DFT results

DFT (r2SCAN) gives MoNi [Pmma] (+2.25% shear strain between [001] and [100]) (remark: without LO-TO splitting) a highest-frequency Γ mode without LO–TO splitting of 258 cm⁻¹.
DFT (r2SCAN) gives lutetium oxide [Pbcn] a crystallographic density D$_{x}$ of 10.05 g/cm3, an average nearest-neighbor distance ⟨d$_{NN}$⟩ of 2.182 Å, a lattice parameter a of 8.138 Å, a b-axis lattice constant of 5.619 Å, a cell length c of 5.750 Å and an average Lu-site bond length (6 nearest neighbors) of 2.244 Å. In the lab, Lu2O3 (bcc, Ia-3) shows a density of 9.42 g/cm³.
DD-r²SCANH gives LaAlO3 [Imma] (on the lattice of YAlO3) a calculated energy band gap of 6.0 eV. In experiments on unstrained LaAlO3 (R-3c), the band gap is 5.6 eV (single crystal, optical measurement).
hybrid DFT (HSE06) predicts that InBiO$_{4}$ [P2/c] has a volume of 13 A^3/atom.
hybrid DFT (HSE06) predicts that ordered Zn$_{0.5}$Cd$_{0.5}$SnP$_{1.5}$As$_{0.5}$ [P1] has a maximum distance from Cd to its first-shell neighbors of 2.638 Å.
DFT (PBEsol) predicts that Sr$_{2}$BN$_{2}$I [R$\bar{3}$m] (remark: doubtful) has an orientationally averaged effective hole mass (harmonic average) of 3.021 mₑ.
r²SCAN+D3(BJ) gives TiSSe [R$\bar{3}$m] a volume of 21 A^3/atom.
PET-OMat-S (machine-learned potential) predicts that Zr2ScFe3Pt6 [C2/m] has a ΔE$_{f}$ of -0.7 eV atom⁻¹.